Computed values

At the PBE level, cubic MnO2 (manganese dioxide) (Pa-3) (spin-paired calculation) (remark: doubtful) shows a mean density of states in a window of roughly ±0.4 eV centred on EF of 1.132 states/eV per atom.
According to PW91, B3 aluminium phosphide has a cell volume per atom of 21.2 Å3/atom.
According to LDA, B2 silver monofluoride (-1% biaxial strain parallel to (001)) has a cell volume per atom of 12.3 Å3/atom. As measured, unstrained AgF (Fm-3m) has a volume of 14.89 Å³/atom (diffraction).
According to PET-OMAD-S (machine-learned potential), a two-dimensional structure of Bi1 Sb1 Sn1 Te4 (+3% in-plane biaxial strain) (remark: without LO-TO splitting) has a top zone-centre optical mode of 148 cm^-1.
At the r2SCAN level, orthorhombic H2 Sc1 V1 (Pmmm) shows a mean density of states in a window of roughly ±0.2 eV centred on EF of 0.474 states/eV per atom and an average vF of 2.866 10⁵ m/s.
According to PBEsol, monoclinic Al3 In2 N8 Sc3 (C2/m) (shear strain of +2.25% between the [100] and [010] directions) (remark: doubtful: the differences between the cells may be largely numerical noise or rounding) has a hole effective mass mh* harmonically averaged over directions of 0.503 mₑ.
At the PBEsol level, trigonal Ga1 In1 P1 Sb1 (P3m1) shows an a of 4.198 Å, a c-axis lattice parameter of 7.068 Å, a density of 5.191 g/cm3, a mean NN distance of 2.551 Å, a min. Ga–1NN distance of 2.504 Å and a longest Ga bond length in the first coordination shell of 2.656 Å.
According to WC, CrMn2Te3 (C2/m) has a mean density of states in a window of roughly ±0.4 eV centred on EF of 1.022 states/eV per atom, a spin polarization near EF of -4.36 % and a largest local spin magnetic moment μ_spin of 3.732 μ_B.
According to MACE-MPA-0+D3(BJ) (machine-learned potential), monoclinic Al1 N5 Sc2 Y2 (C2/m) has a formation energy per atom of -1.73 eV per atom.
According to HSE06@PBE, rhombohedral K1 S2 Y1 (R-3m) has a computed energy band gap of 3.43 eV. Measurements on K1 S2 Y1 (R-3m) find a band gap of 4.01 eV (doped, band edge in photoluminescence excitation).
According to LDA, rhombohedral Na2 Nb1 O6 Ta1 (R3) has a cell volume per atom of 11.5 Å3/atom.
According to PBEsol, IrCoNiSi6 (I4mm) (at 6 GPa) has an a of 3.776 Å, a c-axis lattice parameter of 16.55 Å, a density of 6.729 g/cm3 and a mean NN distance of 2.306 Å.
According to r2SCAN, orthorhombic C1 Hf2 N2 V1 (Imm2) (remark: not the ground state; doubtful) has a longest Hf bond length in the first coordination shell of 2.244 Å.
At the HSE06@PBE level, KCl (potassium chloride) shows a computed minimum direct band gap of 6.479 eV. Experiment gives it a band gap of 8.5 eV (NaCl type).
According to MACE-MPA-0 (machine-learned potential), monoclinic Al2 As1 Ga1 In1 Sb3 (Pm) ([010] axis strained uniaxially by +1%) has a cell volume per atom of 29.8 Å3/atom.
According to PBE, tetragonal Al2 Mo1 (I4_1/amd) (4 GPa) has a cell volume per atom of 14.8 Å3/atom.
According to PBE, monoclinic Al5 As3 Ga1 P3 (Cm) has a formation energy per atom of -0.52 eV per atom.
According to HSE06, a two-dimensional structure of Ge1 I4 Sn1 has a computed energy band gap of 2.52 eV.
According to PBEsol, tetragonal Al5 Ni3 (P4/mmm) (+1% biaxial strain parallel to (001)) has an a of 3.877 Å, a c-axis lattice parameter of 6.803 Å, a density of 5.051 g/cm3, a mean NN distance of 2.531 Å, a min. Al–1NN distance of 2.480 Å and a longest Al bond length in the first coordination shell of 2.741 Å.
At the PBE level, wurtzite cadmium telluride shows a computed energy band gap of 0.86 eV. Experiment gives CdTe (P63mc) a band gap of 1.47 eV (film, UV-Vis absorption).
According to rev-vdW-DF2, a two-dimensional structure of Mo1 O10 V2 W1 (+1% in-plane biaxial strain) has a largest local spin magnetic moment μ_spin of 0.903 μ_B.
According to r2SCAN, orthorhombic O3 Te3 W2 (Cmm2) (4 GPa) has a cell volume per atom of 24.3 Å3/atom.
According to HSE06@PBE, hexagonal S1 Se1 Zn2 (P6_3mc) (biaxially strained by +3% in the (0001) plane, cell otherwise fixed) has a computed minimum direct band gap of 2.179 eV.
According to PBEsol, cubic F6 Ge1 Na1 Tl1 (F-43m) has a wavenumber of the lowest-lying optical phonon at the Brillouin zone centre (negative if imaginary) of 65.90 cm^-1.
At the PBE+U level, orthorhombic Eu1 Ge2 Rh3 (Imma) shows a magnetization M of 1.16 Bohr magnetons per atom.
According to r2SCAN, cubic Fe (iron) (Fm-3m) (biaxially strained by +4.5% in the (110) plane, cell otherwise fixed) has a computed energy band gap of 0.00 eV. In the lab, unstrained Fe (phase not stated) shows a band gap of 0 eV (a metal, no gap).
At the PBE level, CeYCo4Si4 (C2/m) (-2% biaxial strain in the (001) plane) (remark: doubtful) shows a mean density of states in a window of roughly ±0.2 eV centred on EF of 0.890 states/eV per atom.
At the HSE06@PBE level, Ga2S2Te (I41md) (+2.4% biaxial strain in the (001) plane) shows a computed minimum direct band gap of 3.076 eV.
According to rev-vdW-DF2, trigonal Mo3 Se6 Te2 W1 (P3m1) (uniaxially strained by +2% along [1-100], zero transverse strain) has a mean NN distance of 2.579 Å, a min. Se–1NN distance of 2.545 Å and a longest Se bond length in the first coordination shell of 2.575 Å.
At the PBE level, cubic Al1 Cu2 Ni1 (F-43m) shows a density of 7.294 g/cm3, a mean NN distance of 2.506 Å, an a of 5.786 Å and a mean Al-site bond distance (CN = 8) of 2.506 Å.
According to PBEsol, MoCrO4 (Cmmm) (remark: doubtful: this method may have relaxed the cell to another structure than the given one) has a cell volume per atom of 10.2 Å3/atom.
According to PBEsol, Sr2VSnS6 (P-3m1) (at 6 GPa) has an a of 6.382 Å, a c-axis lattice parameter of 5.610 Å, a density of 4.508 g/cm3, a mean NN distance of 2.555 Å, a min. Sr–1NN distance of 3.196 Å and a longest Sr bond length in the first coordination shell of 3.263 Å.